Calculated properties

Q: What does hybrid DFT (HSE06) give for Ir3In2Al in P4/mmm, #123 (+1.2% equibiaxial strain in (001))?
A: The average volume per atom is 15.7 Å³ per atom.

Q: What does DFT (PBEsol) give for Mg2Y2Ag3Au in I4mm, #107?
A: The average volume per atom is 20.3 Å³ per atom.

Q: What does MS0 give for B2 VRu in Pm-3m, #221?
A: The average volume per atom is 13.3 Å³ per atom.
Experiment gives VRu (Pm-3m) a volume of 13.37 Å³/atom (diffraction).

Task: estimate the DFT (r2SCAN) result for CsMgZn3As3 in Pmm2, #25.
Answer: average volume per atom 24.1 Å³ per atom

Q: What does DFT (r2SCAN) give for BaLa2HfO6 in R3, #146?
A: The average volume per atom is 16.9 Å³ per atom.

Task: estimate the EAM (force field) result for PdCu in R-3m, #166.
Answer: average volume per atom 13.7 Å³ per atom
In experiments on PdCu (Pm-3m), the volume is 13.34 Å³/atom (diffraction).

Task: estimate the DFT (r2SCAN) result for La2Pd3 in Immm.
Answer: average volume per atom 22.5 Å³ per atom

Q: What does mBEEF give for RuRh2Pt in I-4m2, #119?
A: The average volume per atom is 13.7 Å³ per atom.

Task: estimate the SOGGA result for ordered Cd0.4Zn0.6Te in I-4m2, #119.
Answer: average volume per atom 30.0 Å³ per atom

Q: What does BEEF-vdW give for CsAcSeTe in R3m, #160?
A: The average volume per atom is 43.7 Å³ per atom.

Task: estimate the r2SCAN+SOC result for GaAu2Cu9 in P-3m1, #164.
Answer: average volume per atom 12.8 Å³ per atom

Q: What does rVV10 give for HgGaSSe in R3m, #160?
A: The average volume per atom is 25.1 Å³ per atom.

Task: estimate the r2SCAN+SOC result for Hf2ScN in P63/mmc, #194.
Answer: average volume per atom 17.6 Å³ per atom

Q: What does SevenNet-0 (machine-learned potential) give for TlYS2 in R3m?
A: The average volume per atom is 26.9 Å³ per atom.

Task: estimate the DFT (r2SCAN) result for MgAlPSe in R3m, #160.
Answer: average volume per atom 23.1 Å³ per atom

Task: estimate the DFT-LDA result for CoSb3 skutterudite.
Answer: average volume per atom 22.5 Å³ per atom
Experimentally, CoSb3 (Im-3) has a volume of 23.05 Å³/atom (diffraction).

Task: estimate the DFT (PBEsol) result for BaCaMo4O8 in Amm2, #38 (+1.2% [001] uniaxial strain).
Answer: average volume per atom 11.7 Å³ per atom

Q: What does SevenNet-l3i5 (machine-learned potential) give for Sr2CrO2Cl2 in I4/mmm (remark: not the ground state)?
A: The average volume per atom is 19.0 Å³ per atom.

Task: estimate the hybrid DFT (HSE06) result for Mn3W3Si2 in R32, #155.
Answer: average volume per atom 12.7 Å³ per atom

Task: estimate the DFT (PBEsol) result for Ir2CuAl in P4/mmm, #123.
Answer: average volume per atom 13.0 Å³ per atom

Q: What does DFT (r2SCAN) give for Mn2Fe2HfZrSi4 in C222, #21?
A: The average volume per atom is 14.3 Å³ per atom.

Q: What does HSE06+D3(BJ) give for 2Ha-TaSe2?
A: The average volume per atom is 20.7 Å³ per atom.
Experimentally, it has a volume of 21.58 Å³/atom (diffraction).

Task: estimate the HISS result for CoPdNi4 in P3m1, #156 (+1.2% [11-20] uniaxial strain) (remark: doubtful: the cell isn't fully relaxed).
Answer: average volume per atom 12.7 Å³ per atom

Task: estimate the r2SCAN+D3(BJ)-ATM result for ScGaAl2N4 in P3m1 (+1% uniaxial strain along [0001]).
Answer: average volume per atom 11.6 Å³ per atom

Q: What does rVV10 give for ordered VI0.75Br1.25 in Cm, #8 (remark: not the ground state)?
A: The average volume per atom is 28.5 Å³ per atom.

Task: estimate the PET-MAD-S 1.6 (machine-learned potential) result for SrLaIr2P2 in P-3m1, #164.
Answer: average volume per atom 21.5 Å³ per atom

Task: estimate the DFT (r2SCAN) result for ordered GaP0.2As0.8 in Imm2, #44.
Answer: average volume per atom 22.2 Å³ per atom

Q: What does GAM give for Ca4N2ClI in R-3m, #166 (-1.2% equibiaxial strain in (11-20))?
A: The average volume per atom is 21.5 Å³ per atom.

Task: estimate the LAK result for Mg4RhAg in P4/mmm, #123 (under an applied pressure of 3 GPa).
Answer: average volume per atom 17.7 Å³ per atom

Task: estimate the PET-OMat-S (machine-learned potential) result for Rb3YI6 in R-3, #148.
Answer: average volume per atom 53.4 Å³ per atom

Q: What does DFT (PBEsol) give for LuCuO2 in P63/mmc, #194 (-1% equibiaxial strain in (10-10))?
A: The average volume per atom is 14.1 Å³ per atom.

Task: estimate the HISS result for ordered Mg0.25Hg0.75Te in P-43m, #215.
Answer: average volume per atom 34.3 Å³ per atom